Calculated properties

[PW91] layered LiRhO2 [R-3m], +1.6% uniaxial strain along [11-20] (remark: without LO-TO splitting): highest zone-center phonon = 485 cm-1
[DFT (PBE)] rocksalt PbSe [Fm-3m, cubic]: volume = 30.7 Å³/atom [measured: volume 28.67 Å³/atom (298 K, diffraction)]
[DFT (PBEsol)] cubic Au3AgMg4Sb4 [P-43m, cubic]: volume = 22.4 Å³/atom
[DFT (r2SCAN)] rhombohedral TaGeC2 [R3m, rhombohedral]: formation energy = 0.26 eV/atom
[PET-OMAD-S (machine-learned potential)] wurtzite AlN, 20 GPa (remark: without LO-TO splitting): highest zone-center phonon = 782 cm-1 [measured: AlN (F-43m): highest zone-centre phonon 646 cm⁻¹ (film, infrared spectroscopic ellipsometry)]
[DFT (PBEsol)] trigonal ordered AlAs0.75Sb0.25 [P3m1, trigonal]: lattice constant a = 4.091 Å, lattice constant c = 13.49 Å, density = 3.861 g/cm³, mean distance to the nearest neighbour = 2.488 Å
[PBE+D3(BJ)] tetragonal AlB2N3 [I-4m2, tetragonal], ε_biax = -1.6% in the (001) plane (remark: doubtful): hole mass (harmonic mean over directions) = 0.791 m_e
[PBE+D3(BJ)] orthorhombic HAlO2 [Pmn21, orthorhombic], ε_biax = +1.5% in the (001) plane: electron effective mass = 0.38 m_e